Calculated properties

- Rb2Tl3InCr6O24 [C2/m]: r²SCAN+rVV10 total magnetic moment per atom 0.00 Bohr magnetons per atom
- Zr3Cu3Sb4 [I-43d]: DFT-r2SCAN (remark: the magnetic order is undecided) total magnetic moment per atom 0.03 Bohr magnetons per atom
- KSbP2S6 [P21]: r²SCAN+rVV10 total magnetic moment per atom 0.00 Bohr magnetons per atom
- fergusonite lutetium niobate: DFT-HSE06 total magnetic moment per atom 0.00 Bohr magnetons per atom
- AcSbTe [I4/mmm]: DFT-r2SCAN total magnetic moment per atom 0.00 Bohr magnetons per atom
- LiBiTe2 [R-3m]: DFT-HSE06 total magnetic moment per atom 0.00 Bohr magnetons per atom
- KNi2Te2 [I4/mmm]: r²SCAN+rVV10 (remark: the magnetic order is undecided) total magnetic moment per atom 0.00 Bohr magnetons per atom
- Ca3Sn12(BO3)10 [P-1]: DFT-r2SCAN total magnetic moment per atom 0.00 Bohr magnetons per atom
- CsNa2TaO4 [P3121]: DFT-r2SCAN total magnetic moment per atom 0.00 Bohr magnetons per atom
- Li13Sn5 [P-3m1]: DFT-r2SCAN total magnetic moment per atom 0.00 Bohr magnetons per atom
- strontium metaniobate [C2/m]: DFT-r2SCAN total magnetic moment per atom 0.00 Bohr magnetons per atom
- CaAgTeF [P4/nmm]: r²SCAN+rVV10 total magnetic moment per atom 0.00 Bohr magnetons per atom
- LaCu3BeSi [P-6m2]: DFT-PBEsol total magnetic moment per atom 0.00 Bohr magnetons per atom
- LiNbO3-type gallium ferrite: DFT-r2SCAN total magnetic moment per atom 0.00 Bohr magnetons per atom [experiment: FeGaO3 (orthorhombic Pc2_1n, Pna21): saturation moment per atom = 0.09 μB (ceramic, 5 K, vibrating sample magnetometry)]
- PbHgS2 [R-3m]: DFT-r2SCAN total magnetic moment per atom 0.00 Bohr magnetons per atom
- CuInSi2As4 [I-42m]: DFT-r2SCAN total magnetic moment per atom 0.00 Bohr magnetons per atom